First-principles data

With r²SCAN, we obtain for cubic LiMnPdSi (F-43m) a volume of 13 Å³ per atom.
In experiments on AgNiO2 (2H hexagonal, charge-ordered sqrt3 x sqrt3 cell, P6322), the ordered moment is 1.522 μB (for Ni, 4 K, neutron powder diffraction). Calculations on monoclinic AgNiO2 (C2/m) with r²SCAN+U yield a largest atomic moment of 1.52 μB, a magnetisation of 0.25 T, a size of the spin polarisation at Fermi level of 100 % and a lead of parallel spins over the best other order of 33 meV per magnetic atom.
Calculations on LiAgO (I4/mmm) with TASK yield a calculated excess of the least direct gap over the band gap in TASK of 0.54 eV.
With HSE06, we obtain for NaAuF6 (R-3) a calculated least direct gap of 4.68 eV and a density of 4.31 g/cm³.
Calculations on tetragonal AlGeTi (I41/amd) with r²SCAN yield a density of 5.14 g/cm³, an energy above competing phases of 155 meV/atom, a cohesive energy of 4.39 eV/atom and a states at Fermi level of 0.57 per eV per atom.
Calculations on tetragonal CuNaTe (P4/nmm) with HSE06 with spin-orbit coupling yield an excess of the least direct gap over the band gap by HSE06 with spin-orbit coupling of 0.00 eV and a narrowing of HSE06's band gap by spin-orbit coupling of 0.23 eV.
Calculations on monoclinic Cs2S4W (Pm) with r²SCAN+rVV10 yield a formation energy of -1.2 eV per atom.
With r²SCAN, we obtain for orthorhombic Na2Pd3S4 (Immm) a formation energy of -0.7 eV per atom.
With r²SCAN+D4, we obtain for IrSeI (P42/mmc) a net magnetic moment of 0.0 μB per atom.
With r²SCAN, we obtain for Mn3Ni2PtSb3 (P3m1) a volume of 18 Å³ per atom.
Calculations on hexagonal Mg2Ni12P7 (P-6) with r²SCAN yield a volume of 12 Å³ per atom.
Calculations on K2SnBr6 (P21/c) with HSE06 with spin-orbit coupling yield a calculated band gap of 2.7 eV.
Calculations on tetragonal BiBrLu2O4 (P4mm) with r²SCANh yield a formation energy of -2.8 eV per atom.
Calculations on monoclinic AsK2O5V (Pm) with r²SCAN yield a density of 2.97 g/cm³ and a cohesive energy of 4.74 eV/atom.
With r²SCAN, we obtain for cubic Pd7Re (Fm-3m) a net magnetic moment of 0.3 μB per atom.
With HSE06, we obtain for tetragonal BrF2K (P4/mmm) a calculated least direct gap of 3.31 eV.